First-principles data

PBEsol0 predicts that PbGeO4 (Pnc2) has a theoretical energy gap of 2.06 eV.
HSEsol predicts that a (111)-oriented USi3 surface (Pm-3m) (11.5 Å film) has a theoretical energy gap of 0.00 eV. Experiment gives bulk USi3 (cubic, Pm-3m) a band gap of 0 eV (metallic, no gap).
HSE06 hybrid DFT gives a film, in (010) orientation, of Ru3Ga2Al (about 13 Å thick ({110} on the underlying cubic axes), with Ge for the outermost Ga) a theoretical energy gap of 0.00 eV.
DFT (PBEsol) predicts that a film, in (10-11) orientation, of Al (about 11 Å thick, with In for the outermost Al) has a theoretical energy gap of 0.00 eV.
DFT (PBEsol) predicts that a (001)-oriented ScPdGa surface (Pnma) (15.0 Å film) has a theoretical energy gap of 0.00 eV.
DFT (PBEsol) predicts that Sr2TeH2 (I4/mmm) has a theoretical energy gap of 1.59 eV.
rVV10 predicts that NiNb2S4Se2 (C2/m) has a theoretical energy gap of 0.00 eV.
HSE06 hybrid DFT predicts that a (110)-oriented CoPdNi2 surface (P4/mmm) (5.4 Å film) has a theoretical energy gap of 0.00 eV.
BEEF-vdW predicts that YScRhPd (Imm2) has a theoretical energy gap of 0.00 eV.
HSE06 hybrid DFT predicts that the (110) surface of TiAuZn2 (F-43m) (6.6 Å film) has a theoretical energy gap of 0.00 eV.
DFT-LDA gives TaAu5 (P4/mmm) a theoretical energy gap of 0.00 eV.
DFT (PBEsol) gives the (001) face of low cristobalite (SiO2) (8.8 Å film) a theoretical energy gap of 3.67 eV. Measurements on bulk SiO2 (quartz, P3121) find a band gap of 9.0 eV (approximate).
r2SCAN meta-GGA gives the (100) face of imiterite (Ag2HgS2) (P2_1/c) (11.6 Å film) a theoretical energy gap of 1.07 eV.
HSE12 predicts that α-TeVO4 has a theoretical energy gap of 3.24 eV.
DFT (PBEsol) gives Zr2InAl (Pmmm) a theoretical energy gap of 0.00 eV.
DFT-LDA predicts that RbNa2Bi (Pmmn) has a theoretical energy gap of 0.00 eV.
optB88-vdW gives the (001) surface of RhGa4 (P-421c) (13.0 Å film) a theoretical energy gap of 0.00 eV.
HSE06 hybrid DFT gives a (010)-oriented HgTl2SnI4 surface (C2/m) (9.3 Å film) a theoretical energy gap of 2.84 eV.
HISS gives a (110)-oriented Fe2PtPdNi2 surface (P4/mmm) (11.1 Å film) a theoretical energy gap of 0.00 eV.
r2SCAN+D3(BJ)-ATM gives a (001)-oriented Au3Sn2Sb surface (C2/c) (9.5 Å film) a theoretical energy gap of 0.00 eV.
PBEsol+DMFT gives MnCoSe2 (P-4m2) a theoretical energy gap of 0.00 eV.
DFT (PBEsol) predicts that the (001) surface of Cr2Al3 (P4132) (9.7 Å film) (remark: doubtful) has a theoretical energy gap of 0.00 eV.
HSE06 hybrid DFT predicts that a (11-20)-oriented Ga3AlP2Sb2 surface (R3m) (10.2 Å film) has a theoretical energy gap of 1.11 eV.
HSE06+D3(BJ) gives 3R-TaSe2 a theoretical energy gap of 0.00 eV. In experiments on it, the band gap is 0 eV (a metal, no gap).
HSE06 hybrid DFT predicts that CaMg2AsP (Cmmm) has a theoretical energy gap of 0.83 eV.
DFT-LDA predicts that a (0001)-oriented Sc4RhNi2 surface (R-3m) (14.4 Å film) has a theoretical energy gap of 0.00 eV.
DFT (PBEsol) gives Nb2WMoC4 (P3m1) a theoretical energy gap of 0.00 eV.
N12-SX gives Au3InSb2 (I4/mmm) a theoretical energy gap of 0.00 eV.
PBEsol+DMFT predicts that a (110) film of CrIr4 (about 8 Å thick ({210} on the underlying cubic axes), with Co for the outermost Ir) has a theoretical energy gap of 0.00 eV.
HISS predicts that a (001)-oriented NaRuBi2O6 surface (P2_1/c) (12.0 Å film) (remark: not the ground state) has a theoretical energy gap of 2.15 eV.
r2SCAN+D3(BJ) predicts that the (010) surface of Cu2GeS2Se (Imm2) (11.2 Å film) (remark: doubtful: the gap is so narrow that the bands may be crossed or inverted) has a theoretical energy gap of 0.14 eV.
optPBE-vdW predicts that the (100) surface of Ir4Al (I4/m) (9.0 Å film) has a theoretical energy gap of 0.00 eV.